Computed values

formula & symmetry & functional & remark & result & expt. \\
\hline
Nd₂O₃ & #36 & HSE06 & 4f levels left out & theoretical least direct gap 4.50 eV & Nd2O3 (Ia-3): optical gap 4.8 eV (give or take 0.1, at an unstated temperature, by spectroscopic ellipsometry, on an epitaxial film) \\
FeGdB₄ & #55 & r2SCAN & - & volume 10 Å³ per atom & - \\
AlB2-type BaGa2 & P6/mmm & PBE & - & net magnetic moment 0.0 μB per atom & - \\
Cr₄BiAgO₁₄ & #79 & PBE & - & formation energy -1.6 eV per atom & - \\
VTiBr₂Cl₂ & #10 & r2SCAN+U+rVV10 & the magnetic order is undecided & largest atomic moment 2.49 μB; magnetisation 0.08 T; lead of parallel spins over the best other order -29.7 meV per magnetic atom & - \\
Pt₂KB₂ & #70 & PBE & - & formation energy -0.2 eV per atom & - \\
CoRbO₂ & #19 & r2SCAN+U & - & density 4.48 g/cm³; energy above competing phases -11 meV/atom & CoRbO2 (orthorhombic, Pbca): density 4.46 g/cm³ (powder, directly measured, not X-ray density) \\
orthorhombic perovskite PbCsCl₃ & - & HSE06 & - & theoretical band gap 3.1 eV & - \\
Ca₂C₆P & #166 & r2SCAN+rVV10 & - & formation energy -0.4 eV per atom & - \\
Ru₂NiSr₃O₉ & #165 & HSE06 & - & theoretical band gap 2.5 eV & - \\
ThCu₂BaSe₄ & #12 & r2SCAN+rVV10 & - & volume 26 Å³ per atom & - \\
Ca₂RbCsF₆ & #225 & r2SCAN0 & - & theoretical band gap 10.2 eV & - \\